DFT results

formula; symmetry; case; theory; remark; result; experiment
SnGeO2; P4/nmm; +4.5% biaxial strain in the (001) plane; HSE06@PBE; -; calculated band gap 1.95 eV; -
Sn2GeTe3; P-3m1; -1% biaxial strain in the (0001) plane; PBEsol; -; strain normal to the (0001) plane 1.001 %; -
Bi2ScAlO6; P4/mmm; -; PBEsol; doubtful; hole mass (harmonic mean over directions) 1.504 m_e; -
CuMnSeTe; Cm; -; PBE; -; "density of states within about 0.4 eV of the Fermi level 0.330 states/eV per atom; largest spin moment on one atom 4.089 μB"; -
trigonal Hf2TaC3; P-3m1; -; PET-OMAD-S (machine-learned potential); -; lowest optical phonon at the zone centre (negative if imaginary) 112.4 cm⁻¹; -
rock-salt hafnium(III) nitride; -; -2% uniaxial strain along [001]; PBE; doubtful; energy relative to the unstrained cell 8.915 meV/atom; -
δ′-niobium(III) nitride; P6_3/mmc; started as P63/mmc; PW91; doubtful: it includes the strain energy of another functional's geometry; formation energy -1.18 eV per atom; NbN (phase not stated): formation enthalpy = -237.7 kJ/mol (298 K)
orthorhombic ZrVSiGe; Pmm2; -; PBE; -; formation energy -0.31 eV per atom; -
rhombohedral CdGePAs; R3m; -2% uniaxial strain along [0001]; PBEsol; -; "lattice constant a 4.100 Å; lattice constant c 19.75 Å; density 5.040 g/cm³; mean distance to the nearest neighbour 2.440 Å; shortest distance from As to its first shell of neighbours 2.369 Å; longest distance from As to its first shell of neighbours 2.527 Å"; -
orthorhombic Ti2TaMoSi4; Pmm2; -; PBE; -; density of states within about 0.2 eV of the Fermi level 0.435 states/eV per atom; -
tetragonal ordered Nb0.5Ta0.5C; P4/mmm; -; AM05; -; "density of states within about 0.2 eV of the Fermi level 0.326 states/eV per atom; mean Fermi velocity 8.747 10⁵ m/s; shear modulus (Hill average) 212.7 GPa; Young's modulus (Hill average) 527.5 GPa; elastic constant C11 600.8 GPa; elastic constant C12 258.1 GPa"; -
Sb2Se3; -; sheet; HSE06; -; ionization energy 5.87 eV; -
triclinic SnPbSi3Ge5; P1; -; LDA; -; calculated band gap 0.42 eV; -
HgZnS2; P63mc; +2.25% shear strain between [1-100] and [0001]; r2SCAN; -; calculated smallest direct gap 0.811 eV; -
orthorhombic TiMo; Cmmm; +1% biaxial strain in the (001) plane, other dimensions held; revPBE; -; calculated band gap 0.00 eV; -
orthorhombic ordered Mg0.25Zn0.75O; Amm2; -2.4% uniaxial strain along [010], other dimensions held; HSE06@PBE; -; calculated smallest direct gap 3.047 eV; Mg0.25Zn0.75O (alloy, wurtzite, P63mc): band gap = 3.8 eV (film, 300 K, optical absorption)
monoclinic Zn2VAsO7; Cm; -; PBEsol; -; volume 12.0 Å³ per atom; -
monoclinic Zr4GeP7; Pm; -; r2SCAN; -; volume 17.0 Å³ per atom; -
anatase-type ZrO2; I41/amd; -; PBE; without LO-TO splitting; highest zone-center phonon 596 cm⁻¹; ZrO2 (monoclinic, P21/c): highest zone-centre phonon = 757 cm⁻¹ (highest Raman-active mode, Raman spectroscopy)
rhombohedral dibismuth triselenide; R-3m; -; TASK; -; calculated smallest direct gap 0.910 eV; band gap = 0.3 eV (298 K)
monoclinic IrPtNi6Si8; Pm; +2.4% biaxial strain in the (001) plane; PBEsol; -; "lattice constant a 5.322 Å; lattice constant b 3.470 Å; lattice constant c 11.12 Å; density 7.796 g/cm³; mean distance to the nearest neighbour 2.307 Å; shortest distance from Pt to its first shell of neighbours 2.378 Å"; -
orthorhombic Cd2ZnTe3; Imm2; -1% biaxial strain in the (010) plane; bond-order (force field); without LO-TO splitting; highest zone-center phonon 237 cm⁻¹; -
orthorhombic Mo3SnS4Se4; Pmm2; -; PBE+D3(BJ); -; longest distance from Se to its first shell of neighbours 2.719 Å; -
hexagonal thallium monoselenide; P6_3/mmc; +0.5% biaxial strain in the (0001) plane; r2SCAN; -; calculated band gap 0.00 eV; unstrained TlSe (I4/mcm): band gap = 0.74 eV (298 K)